DFT results

PBEsol gives Ga5InP4As2 (space group Cm, monoclinic) a crystal density of 4.695 g/cc, an average distance from each atom to its closest neighbor of 2.388 Å, a lattice constant a of 17.21 Å, a cell length b of 3.936 Å, a lattice parameter c of 7.910 Å and a conventional unit cell angle β of 103.3 deg.
r2SCAN predicts that ZrO2 (space group P42/nmc) (at 3 GPa) has a lowest zone-center optical phonon frequency (negative if imaginary) of 121.1 cm⁻¹, a mean clamped-ion dielectric constant of 5.092, a n_∞ (orientational average) of 2.256 and a signed birefringence (n_ε − n_ω) of -0.119. Experimentally, ZrO2 (baddeleyite, P21/c) at ambient pressure has a size of the birefringence of 0.07 (single crystal, at 589 nm). Experimentally, ZrO2 (tetragonal, P42/nmc) has a refractive index of 2.05 (film, visible region, approximate). Experimentally, ZrO2 (tetragonal, P42/nmc) at ambient pressure has an electronic permittivity of 4.9 (average over directions).
PBE gives Fe2AlB2 (space group Cmmm, orthorhombic) (+1% biaxial strain in the (100) plane, other dimensions held) an average distance from each atom to its closest neighbor of 2.021 Å, a minimum distance from Al to its nearest neighbors of 2.299 Å and a maximum first-shell Al–neighbour separation r_max of 2.299 Å.
PBE+D3(BJ) gives P-Cu2WS4 (-1.5% biaxial strain in the (001) plane) a lattice constant a of 5.299 Å, a lattice parameter c of 5.110 Å, a crystal density of 5.083 g/cc, an average distance from each atom to its closest neighbor of 2.256 Å, a minimum distance from W to its nearest neighbors of 2.242 Å and a maximum first-shell W–neighbour separation r_max of 2.242 Å. As measured, unstrained Cu2WS4 (P-42m) has a = 5.424, c = 5.234 Å (powder, X-ray diffraction).
PBEsol predicts that ScMg3 (space group Pm-3m) has a mean density of states in a window of roughly ±0.2 eV centred on E_F of 0.904 states/eV per atom, an average band velocity magnitude at E_F of 4.306 10⁵ m/s, a Hill shear modulus of 16.93 GPa, an E_VRH of 45.17 GPa, a c11 of 48.66 GPa and a c12 of 43.56 GPa.
PBE0 gives ordered In0.25Ga0.25Al0.5P (space group P3m1, trigonal) a computed band gap of 2.6 eV.
r2SCAN gives ZrGeO4 (space group R-3m, rhombohedral) (+1.2% shear strain between [1-100] and [0001]) an electron band mass of 0.73 m0.
r2SCAN predicts that Mo4S7Se (space group R3m) has a mean density of states in a window of roughly ±0.4 eV centred on E_F of 0.586 states/eV per atom.
HSE06 gives NaCuH2Se2 (space group Pccm, orthorhombic) (on the lattice of NaCuH2S2) a computed band gap of 2.6 eV.
WC gives Cd6MgSeTe6 (space group Cm) a computed E_g^dir of 0.653 eV.
PBEsol gives ordered BaSi0.5Ge0.5F6 (space group C2/m, monoclinic) a cell volume per atom of 13 Å³ per atom.
MACE-MPA-0+D3(BJ) (machine-learned potential) predicts that ordered InSe0.5S0.5 (space group P-6m2, hexagonal) (P-6m2 order with 0% unlike pairs) has an energy measured from that of the P-6m2 ordering with an unlike-pair fraction of 33% of -0.562 meV/atom.